C7H10AgN3O3 (P-1): calculated and measured properties

Volume: calculated: r²SCAN+rVV10 8.87 Å³/atom | expt.: 9.47 Å³/atom (298 K, diffraction)